Calculated properties

Task: estimate the HSEsol result for alpha-NaVO3 (C2/c).
Answer: ΔHf -2.4 eV per atom
In the lab, it shows a formation enthalpy of -1151 kJ/mol (298 K).

Q: What does HSEsol give for platinum?
A: The magnetization M is 0.5 μ_B/atom.

Q: What does LAK give for SrIn2As2 (P63/mmc)?
A: The c33 is 86.4 GPa, the c44 is 33.4 GPa and the c66 is 35.6 GPa.

Q: What does DFT-LDA give for Ir₂Ho (Fd3̄m)?
A: The a-axis lattice constant is 7.415 angstrom.
When it is measured, a = 7.503 Å (diffraction).

Q: What does PBE+D3 give for In₃Ru (P4₂/mnm)?
A: The ΔHf is -0.1 eV per atom.

Task: estimate the r2SCAN meta-GGA result for tantalum pentachloride (C2/m).
Answer: a-axis lattice constant 18.920 angstrom, b-axis lattice constant 18.118 angstrom, c-axis lattice parameter 6.028 angstrom and β angle 90.60 degrees

Task: estimate the HSEsol result for gold trichloride (P2₁/c).
Answer: ΔHf -0.3 eV per atom
As measured, AuCl3 (P21/c) has a formation enthalpy of -118 kJ/mol (monoclinic, 298.15 K).

Q: What does vdW-DF-cx give for cubic Laves phase Zn₂Hf?
A: The spin moment of hafnium is 0.35 μ_B.

Task: estimate the r2SCAN meta-GGA result for chalcopyrite zinc germanium arsenide (I4̄2d).
Answer: cohesion energy 3.00 eV per atom

Q: What does r2SCAN+rVV10 give for Fe₂YbO₄ (R3̄m)?
A: The vL is 5.80 km/s, the shear wave velocity is 2.79 km/s and the θ_Debye is 406 K.

Task: estimate the AM05 result for 3C-SiC (F-43m).
Answer: bulk modulus 221 GPa
When it is measured, the bulk modulus is 225 GPa (β (3C), 298 K, from elastic constants).

Q: What does vdW-DF-cx give for AlB2-type magnesium diboride (P6/mmm) (remark: the same as without the splitting, since it is a metal in vdW-DF-cx)?
A: The top Γ-point phonon frequency ν_max with the long-range dipole-dipole (LO-TO) correction is 679 1/cm.

Q: What does G₀W₀@PBE give for orthorhombic silicon diselenide (at the r2SCAN+rVV10 geometry)?
A: The calculated direct gap Eg^dir is 3.53 eV.

Task: estimate the HSE06 hybrid DFT result for Ta₂K₃AsSe₁₁ (Cc) (at the r2SCAN+rVV10 geometry).
Answer: calculated electronic band gap 2.0 eV

Q: What does r2SCAN meta-GGA give for cobalt ferrite (Imma)?
A: The cohesion energy is 5.20 eV per atom.

Task: estimate the optB88-vdW result for α-FeP4 (P21/c).
Answer: ΔHf -0.4 eV per atom

Q: What does r2SCAN meta-GGA give for orthorhombic perovskite lanthanum gallate?
A: The c33 is 334 GPa, the c44 is 104 GPa and the c66 is 96.7 GPa.

Q: What does MS2, Reuss's bound, as under hydrostatic pressure give for kieserite-type FeSO₄·H₂O?
A: The bulk modulus is 44 GPa.
Measurements on FeSO4·H2O (C2/c) find a bulk modulus of 45 GPa (high-pressure diffraction).

Task: estimate the r2SCAN meta-GGA result for m-lanthanum niobate (at the r2SCAN+rVV10 geometry).
Answer: ε∞ 4.48

Q: What does optB88-vdW give for L12 Rh₃Nb?
A: The mean atomic volume is 15 Å³ per atom.
As measured, it has a volume of 14.34 Å³/atom (diffraction).

Task: estimate the revPBE+D3 result for CsCl-type InPd.
Answer: a-axis lattice constant 3.242 angstrom
When it is measured, a = 3.249 Å (B2).

Task: estimate the r2SCAN+rVV10 result for A-type Pr2O3 (P-3m1).
Answer: a-axis lattice constant 3.888 angstrom and c-axis lattice parameter 6.041 angstrom
In experiments on Pr2O3 (P-3m1), a = 3.85, c = 6 Å (A-type (hexagonal La2O3 type)).

Q: What does BLYP give for half-Heusler BiPdGd?
A: The spin moment of gadolinium is 6.93 μ_B.

Task: estimate the HSE06 hybrid DFT result for Ce₁₅B₈N₂₅ (R3̄c).
Answer: magnetization M 0.2 μ_B/atom

Q: What does B3LYP give for potassium sulphide (Fm3̄m) (at the r2SCAN+rVV10 geometry)?
A: The calculated electronic band gap is 3.7 eV.

Q: What does r2SCANh give for tetragonal TlInTe2 (I4/mcm)?
A: The mean atomic volume is 34 Å³ per atom.
In experiments on it, the volume is 32.28 Å³/atom (diffraction).

Task: estimate the DFT (PBE) result for boron carbide (Cm) (remark: of the electrons alone, at long wavelengths).
Answer: index of refraction (n) 2.65 and optical anisotropy Δn 0.0417
Experimentally, B4C (trigonal, R-3m) has a refractive index of 3.231 (at 589 nm).

Task: estimate the G₀W₀@HSE06 result for orthorhombic perovskite terbium scandate (r2SCAN-optimized structure) (remark: 4f levels left out).
Answer: calculated direct gap Eg^dir 7.64 eV
Experiment gives TbScO3 (Pnma) a band gap of 5.61 eV (film, ellipsometry).

Q: What does vdW-DF-cx give for chalcopyrite manganese germanium diarsenide?
A: The mean atomic volume is 23 Å³ per atom.

Q: What does rev-vdW-DF2 give for orthorhombic ruthenium sesquisilicide?
A: The a-axis lattice constant is 11.109 angstrom, the b-axis lattice constant is 8.987 angstrom and the c-axis lattice parameter is 5.559 angstrom.
In the lab, it shows a = 10.991, b = 8.905, c = 5.495 Å (diffraction, on the paper's own axes).

Task: estimate the AM05 result for ytterbium(II) chloride (Pbca).
Answer: mean atomic volume 25 Å³ per atom
In the lab, it shows a volume of 25.61 Å³/atom (diffraction).

Q: What does r2SCAN0 give for ZnNa₂Ge₂Se₆ (I4/mcm)?
A: The calculated direct gap Eg^dir is 3.51 eV.